{"compound": "Cs2Pb2Cl3Br3", "space_group": "P-4m2", "method": "PBE", "electron effective mass [m₀]": 0.26}
{"compound": "InGaS3", "space_group": "R-3", "system": "-0.75% uniaxial deformation along [0001]", "method": "HSE06@PBE", "calculated band gap Eg [eV]": 1.11, "expt.": "unstrained InGaS3 (P61): band gap 2.73 eV (imaging spectroscopic ellipsometry)"}
{"compound": "WO3 (tungstia)", "space_group": "P-421m", "system": "+0.75% equibiaxial strain in (001)", "method": "PBE", "out-of-plane strain normal to (001) [%]": -0.951}
{"compound": "Ga4NP2As", "space_group": "R3m", "method": "PBEsol", "electronic DOS in a window of about ±0.2 eV centered on the Fermi energy [states/eV per atom]": 0.062}
{"compound": "MoSeTe", "space_group": "P-6m2", "method": "PET-MAD-S 1.6+D3(BJ) (machine-learned potential)", "single-crystal elastic constant C44 [GPa]": 13.39, "polycrystalline Poisson's ratio ν (Hill average)": 0.191}
{"compound": "BaLaCo2O6", "space_group": "P4/mmm", "system": "AFM stacking of FM (001) layers", "method": "LDA+U", "remark": "doubtful", "magnetization M [μ_B/atom]": 0.00, "expt.": "Ba0.5La0.5CoO3 (P4/mmm): saturation moment per atom 0.3 μB (5 K, SQUID magnetometry)"}
{"compound": "In2GaAs3", "space_group": "Cm", "method": "PBE", "average volume per atom [A^3/atom]": 27.6}
{"compound": "InAu3O2", "space_group": "R-3m", "method": "PBE+D3(BJ)", "average volume per atom [A^3/atom]": 19.5}
{"compound": "ScAlN2", "space_group": "C2/m", "method": "PBEsol", "cell length a [Å]": 10.03, "lattice parameter b [Å]": 3.024, "c lattice constant [Å]": 5.265, "density [g/cc]": 4.212, "nearest-neighbor distance averaged over all atoms [Å]": 2.094, "conventional unit-cell parameter β [deg]": 99.47}
{"compound": "Ge3As4", "space_group": "I-43d", "method": "SevenNet-l3i5+D3(BJ) (machine-learned potential)", "frequency of the lowest Γ-point optical mode (negative values denote imaginary frequencies) [1/cm]": 25.40}
{"compound": "MgGa2Se4 (magnesium gallium selenide)", "space_group": "I-42m", "method": "PBE", "density [g/cc]": 4.353, "nearest-neighbor distance averaged over all atoms [Å]": 2.483, "cell length a [Å]": 5.548, "c lattice constant [Å]": 11.89, "mean distance between the magnesium site and the 4 closest atoms [Å]": 2.595}
{"compound": "HfSnS3O", "space_group": "Cm", "system": "+1.2% uniaxial deformation along [010]", "method": "r2SCAN", "average volume per atom [A^3/atom]": 21.0}